Computed values

We ran r2SCAN on CaAg2S2 [P-3m1] and found that its atomic volume is 20.7 Å³/atom. When GaAl2BP4 [P3m1] is calculated with r2SCAN, the atomic volume is 18.3 Å³/atom. When Sn3Ge2Si3 [P3m1] is calculated with AM05, the atomic volume is 26.0 Å³/atom. We ran GFN1-xTB (tight binding) on InGaAl4P2As4 [Cm] and found that its atomic volume is 22.4 Å³/atom. We ran r2SCAN+rVV10 on the calcium cadmium zinc telluride CaCd2Zn2Te5 [R3m] (+1.5% [0001] uniaxial strain) and found that its atomic volume is 33.6 Å³/atom. When PbCl2-type calcium fluoride is calculated with MS-PBEl, the atomic volume is 13.1 Å³/atom. In experiments on CaF2 (Fm-3m), the volume is 13.58 Å³/atom (diffraction). When the cobalt platinum bromide CoPtBr6 [R-3] is calculated with PBEsol, the atomic volume is 23.6 Å³/atom. When intermetallic Li8Al [I4/mmm] is calculated with r2SCAN, the atomic volume is 19.0 Å³/atom.